CeRhIn₅ in P4/mmm, tetragonal, -2.4% biaxial strain in the (001) plane by PBE → density of electronic states g(E) within roughly 0.2 eV on either side of the Fermi level 0.973 states/eV per atom, spin polarization near E_F 48.54 %, maximum atom-resolved spin moment 0.691 μ_B, E_strain 11.80 meV atom⁻¹, average of the two in-plane principal stresses (tension taken as positive) -3.294 GPa [lab value: unstrained CeRhIn5 (P4/mmm): ordered moment 0.75 μB (for Ce)]
MgZn2O3 in Cm, +0.8% uniaxial strain along [100] by rigid-ion Morse (force field) → E_strain 0.222 meV atom⁻¹, uniaxial stress σ (positive in tension) 0.753 GPa
Mn₂FePd₃ in Cmmm, orthorhombic, +3.6% shear strain between [100] and [001] by PBEsol → magnetic moment 1.94 μ_B/atom
aluminum arsenide, -3% biaxial strain in the (001) plane by r2SCAN → computed E_g 1.56 eV [lab value: unstrained AlAs (F-43m): band gap 2.16 eV (298 K)]
B₆N₅P in Cm, monoclinic, +1% biaxial strain in the (010) plane by r2SCAN → cell parameter a 10.09 angstrom, cell parameter along the b axis 2.650 angstrom, unit-cell parameter c 6.484 angstrom, crystallographic density D_x 3.308 g/cm^3, mean nearest-neighbour distance 1.609 angstrom, minimum first-shell coordination distance d_min of P 1.797 angstrom
Na₆AsPSe₈ in P4̄, tetragonal, +1.5% biaxial strain in the (001) plane, other dimensions held by HSE06@PBE → computed minimum direct band gap 1.571 eV
AuAg in P6̄m2, hexagonal by PBE → DOS at the Fermi level 0.310 states/eV per atom, ⟨v_F⟩ 12.30 10⁵ m/s
Hf₂ZrTiO₈ in P4̄2m, tetragonal, +1.5% biaxial strain in the (001) plane by PET-OMat-S (machine-learned potential) → E_strain 6.223 meV atom⁻¹, average of the two in-plane principal stresses (tension taken as positive) 5.909 GPa
TaW₂N₃ in R32, rhombohedral, +1% biaxial strain in the (0001) plane by r2SCAN → computed E_g 0.00 eV
InGa₂P₂As in I4̄m2, tetragonal by GFN1-xTB (tight binding) → bulk elastic modulus 70 GPa
InGa₅N₆ in Cm, monoclinic by PBEsol → electron effective mass 0.14 mₑ
Ga₆AlN₇ in C2/m, monoclinic, +1% biaxial strain in the (100) plane by r2SCAN (remark: doubtful) → hole effective mass (harmonic mean over directions) 0.770 mₑ
Pb₆S₃Se₂Te in P4/mmm, tetragonal, at 0.5 GPa by PET-OMAD-S (machine-learned potential) → volume 27.8 Å³/atom
Al₂TeSe in R3m, rhombohedral by PET-OMat-S+D3(BJ) (machine-learned potential) → lowest optical phonon frequency at Γ (imaginary shown as negative) 26.74 cm⁻¹
cubic lead hafnate, started as Pm-3m by MACE-MPA-0 (machine-learned potential) → volume 14.4 Å³/atom [lab value: PbHfO3 (Pbam): volume 14.12 Å³/atom (diffraction)]
Sr₂ZrTiO₆ in Amm2, orthorhombic by MACE-MPA-0 (machine-learned potential) → lowest optical phonon frequency at Γ (imaginary shown as negative) 62.33 cm⁻¹
CuMgSe₂ in P6̄m2, hexagonal, on the lattice of CuMgS2 by PBE+D3(BJ) → mean nearest-neighbour distance 2.330 angstrom, average first-shell bond length around the Se site 2.349 angstrom
W₃NbS₄Te₄ in Pm, monoclinic by r2SCAN+rVV10 → density of electronic states g(E) within roughly 0.4 eV on either side of the Fermi level 0.326 states/eV per atom
orthorhombic magnesium silicon nitride, -1% biaxial strain in the (010) plane by HSE06+D4 → computed E_g 5.60 eV [lab value: unstrained MgSiN2 (Pna21): band gap 5.6 eV (X-ray emission and absorption)]
SnSi₃Ge₄ in Cm, monoclinic, Cm order with 42% unlike pairs by CHGNet 0.3.0 (machine-learned potential) → volume 23.8 Å³/atom
CsCl-type MgAu, +1.5% biaxial strain in the (111) plane by PBE → density of electronic states g(E) within roughly 0.2 eV on either side of the Fermi level 0.291 states/eV per atom, ⟨v_F⟩ 13.28 10⁵ m/s, E_strain 3.912 meV atom⁻¹, average of the two in-plane principal stresses (tension taken as positive) 2.333 GPa
Ba₂CaSn₃O₉ in Cmmm, orthorhombic by LDA → hole effective mass (harmonic mean over directions) 0.988 mₑ
LiNb2O5 in Cmcm by MACE-MPA-0 (machine-learned potential) (remark: without LO-TO splitting) → top zone-centre optical mode 656 cm⁻¹
AuGaBr₄ in C2/m, monoclinic, on the lattice of AuInBr4 by HSEsol → computed minimum direct band gap 1.458 eV